Simulation summary

compound, symmetry, functional, result, expt.
cerussite (PbCO3), -, HSE06, theoretical E_gap 4.9 eV, band gap = 4.4 eV
KTaO3, Pm-3m, B3LYP, formation energy from the elements -2.9 eV/atom, "formation enthalpy = -1408 kJ/mol, or -2.919 eV/atom (perovskite, powder, calorimetry)"
3R-AgInO2, -, BEEF-vdW, average volume per atom 16 A^3/atom, volume = 14.63 Å³/atom (diffraction)
OsSb2, Pnnm, r2SCAN+D4, theoretical min. direct gap 0.96 eV, -